Calculated properties

DFT-r2SCAN predicts that WFeSi (No. 62) has a G of 132 GPa and a Young modulus of 334 GPa.
rev-vdW-DF2 gives AgAuCl4 (P4/mbm) a V/N of 23.9 Å³ per atom. In experiments on AgAuCl4 (C2/c), the volume is 24.88 Å³/atom (diffraction).
DFT-r2SCAN predicts that La₃Ru₈B₆ (No. 69) has a mass density of 8.98 g/cm³, an energy relative to competing phases of 42 meV per atom, an E_coh of 6.32 eV per atom and a DOS at the Fermi level of 0.70 per eV per atom.
DFT-r2SCAN gives Ra₂TiTcO₆ (No. 38) a computed minimum direct energy gap of 1.68 eV.
r2SCAN+rVV10 predicts that NaCuO2 (C2/m) has a computed minimum direct energy gap of 1.29 eV.
DFT-PBE predicts that alpha-caesium antimony chloride (No. 150) has an E_form of -1.48 eV per atom.
r2SCAN+rVV10 predicts that Cr2TiO5 (Cc) has a magnetic moment per atom of 0.00 μB per atom.
DFT-HSE06 predicts that Lu2TaO4(AsO4) (P2/c) has a computed band-gap energy of 5.76 eV.
DFT-r2SCAN predicts that YPt₂Ga₂ (No. 139) has a V/N of 18.0 Å³ per atom.
DFT-PBE gives LaCrOSe₂ (No. 62) a computed minimum direct energy gap of 0.81 eV.
DFT-r2SCAN gives BaPtTe (No. 194) a magnetic moment per atom of 0.00 μB per atom.
DFT-r2SCAN gives Ti2Rh7Al4 (R-3m) a magnetic moment per atom of 0.00 μB per atom.
DFT-r2SCAN gives NaRh₆SiP₃ (No. 187) a mass density of 8.28 g/cm³, an E_coh of 5.23 eV per atom and a DOS at the Fermi level of 0.40 per eV per atom.
r2SCAN+D4 predicts that HgI₂ (mercury(II) iodide) (No. 62) has a V/N of 40.9 Å³ per atom. When HgI2 (P42/nmc) is measured, the volume is 39.67 Å³/atom (200 K, diffraction).
DFT-r2SCAN predicts that rock-salt niobium(IV) carbide has a magnetic moment per atom of 0.00 μB per atom.
DFT-PBE gives V₂MnGa (No. 216) a V/N of 13.0 Å³ per atom.